{"formula": "CuScSe₂", "sg": "Pnma", "xc": "r2SCAN", "calculated band gap [eV]": 1.1}
{"formula": "Cd₂HgSe₆Zn₃", "sg": "P3m1", "case": "on the lattice of Cd2HgZn3S6", "xc": "HSE06", "calculated band gap [eV]": 1.6}
{"formula": "C40 CrSi₂", "xc": "MVS", "calculated band gap [eV]": 0.3, "experimental value": "band gap = 0.3 eV (approximate value)"}
{"formula": "C₃MoW₂", "sg": "Cm", "xc": "optPBE-vdW", "calculated band gap [eV]": 0.0}
{"formula": "RhVZr₂", "sg": "P4/mmm", "case": "on the lattice of Ta2VRh", "xc": "optPBE-vdW", "calculated band gap [eV]": 0.0}
{"formula": "AlCs₂F₆Na", "sg": "Fm3̄m", "xc": "HSE06", "calculated band gap [eV]": 9.2}
{"formula": "Ga₂SeTe₂", "sg": "Cc", "case": "-1.5% biaxial strain in the (010) plane, other dimensions held", "xc": "r2SCAN", "calculated band gap [eV]": 1.4, "experimental value": "unstrained Ga2SeTe2 (defect zincblende with ordered vacancy planes, F-43m): band gap = 1.22 eV (optical transmission and reflectance)"}
{"formula": "Sb₂Se₂Te", "sg": "R3m", "case": "+1% uniaxial strain along [0001], other dimensions held", "xc": "rev-vdW-DF2", "calculated band gap [eV]": 0.4}
{"formula": "cotunnite-type Br₂Pb", "sg": "Pnma", "case": "at 4 GPa", "xc": "r2SCAN-L", "calculated band gap [eV]": 3.4, "experimental value": "Br2Pb (Pnma) at ambient pressure: band gap = 4.23 eV (from exciton spectrum)"}
{"formula": "SrMgGa2Al", "sg": "I-4m2", "xc": "HSE06", "calculated band gap [eV]": 0.0}
{"formula": "dehydroxylated pyrophyllite (Al₂O₁₁Si₄)", "case": "+1.5% biaxial strain in the (001) plane", "xc": "evGW@r2SCAN", "calculated band gap [eV]": 8.3}
{"formula": "BiI₂PS₂", "sg": "Pm", "case": "on the lattice of BiPSe2I2", "xc": "N12", "calculated band gap [eV]": 0.9}
{"formula": "CrFe₂NZn", "sg": "P4/mmm", "xc": "PBEsol", "calculated band gap [eV]": 0.0}
{"formula": "SrCaAgP", "sg": "F-43m", "xc": "evGW0@r2SCAN", "calculated band gap [eV]": 0.3}
{"formula": "ordered FrAuSe₀.₇₅S₀.₂₅", "sg": "Imm2", "case": "at 3 GPa", "xc": "HSE06", "calculated band gap [eV]": 2.5}
{"formula": "SbTa₃", "sg": "Pm3̄m", "xc": "HSE06", "calculated band gap [eV]": 0.0, "experimental value": "SbTa3 (A15, Pm-3n): band gap = 0 eV (a metal, no gap)"}
{"formula": "BaGePdSi₂", "sg": "I4mm", "xc": "HSE06", "calculated band gap [eV]": 0.0}
{"formula": "ordered Mg₀.₅Zn₀.₅S₀.₆₂₅Se₀.₃₇₅", "sg": "R3m", "xc": "HSE06", "calculated band gap [eV]": 2.9}
{"formula": "MgZn5Te6", "sg": "P3m1", "case": "-1.6% biaxial strain in the (10-10) plane", "xc": "TPSSh", "calculated band gap [eV]": 2.1}
{"formula": "Cs₃F₂I", "sg": "P3̄m1", "xc": "HSE06", "calculated band gap [eV]": 4.3}
{"formula": "GaMgPd", "sg": "P6̄m2", "xc": "WC", "calculated band gap [eV]": 0.0}
{"formula": "Ga₂PbSnSr₃", "sg": "Imm2", "case": "on the lattice of Sr3Ga2SnGe", "xc": "HSE06", "calculated band gap [eV]": 0.0}
{"formula": "ordered HfS₁.₂₅Te₀.₇₅", "sg": "P3m1", "case": "on the lattice of Ti4S5Te3", "xc": "HSE06", "calculated band gap [eV]": 0.0}
{"formula": "ordered In₀.₆Ga₀.₄As₀.₈Sb₀.₂", "sg": "R3m", "xc": "CAM-B3LYP", "calculated band gap [eV]": 1.3}